Calculations on hexagonal Al9 Cu2 Sr1 [P6/mmm, hexagonal] with r2SCAN yield an average volume per atom of 18.2 A^3/atom.
Calculations on monoclinic Ag1 K1 P1 Rb1 [P2<sub>1</sub>/m, monoclinic] with N12 yield an average volume per atom of 29.2 A^3/atom.
With PBEsol, we obtain for orthorhombic As1 Bi1 K2 Na4 [Pmm2, orthorhombic] an average volume per atom of 32.3 A^3/atom.
With PBEsol, we obtain for rhombohedral ordered Ga<sub>0.5</sub>Al<sub>0.5</sub>Sb [R3m, rhombohedral] an average volume per atom of 28.9 A^3/atom.
Calculations on Be2CdZnTe4 [P3m1] with r2SCAN+D3(BJ)-ATM yield an average volume per atom of 26.7 A^3/atom.
Calculations on trigonal Br6 Na1 Rb2 Rh1 [P-3m1, trigonal] with r2SCAN+D3(BJ) yield an average volume per atom of 31.6 A^3/atom.
Calculations on rhombohedral Cl6 Rb3 Sc1 [R-3, rhombohedral] with PBEsol yield an average volume per atom of 32.3 A^3/atom. When Cl6 Rb3 Sc1 (Fm-3m) is measured, the volume is 30.52 Å³/atom (293 K, diffraction).
Calculations on monoclinic ordered ZrS<sub>1.5</sub>Se<sub>0.5</sub> [Pm, monoclinic] with r2SCAN+rVV10 yield an average volume per atom of 23.4 A^3/atom.
With PBEsol, we obtain for tetragonal Co1 Zr2 [I4/mcm, tetragonal] an average volume per atom of 17.7 A^3/atom. Experiment gives it a volume of 18.62 Å³/atom (diffraction).
With r2SCAN, we obtain for trigonal Al6 La2 Pd1 [P-3m1, trigonal] an average volume per atom of 20.7 A^3/atom.
Calculations on trigonal Hf2 S1 Se5 W1 [P3m1, trigonal] with rVV10 yield an average volume per atom of 23.7 A^3/atom.
With MS-B86bl, we obtain for rhombohedral Au1 Ir1 S2 [R-3m, rhombohedral] an average volume per atom of 19.2 A^3/atom.
Calculations on rhombohedral C3 Si4 Sn3 [R3m, rhombohedral] (biaxially strained by +1% in the (0001) plane) with r2SCAN yield an average volume per atom of 18.2 A^3/atom.
With PBEsol, we obtain for orthorhombic Cd3 Se2 Te1 [Imm2, orthorhombic] an average volume per atom of 30.1 A^3/atom.
With PBEsol, we obtain for rhombohedral ordered Mg<sub>0.2</sub>Cd<sub>0.4</sub>Zn<sub>0.4</sub>O [R3m, rhombohedral] (biaxially strained by +1% in the (10-10) plane) an average volume per atom of 13.5 A^3/atom.
With HSE06, we obtain for K2BaCdBiSb [I212121] an average volume per atom of 40.8 A^3/atom.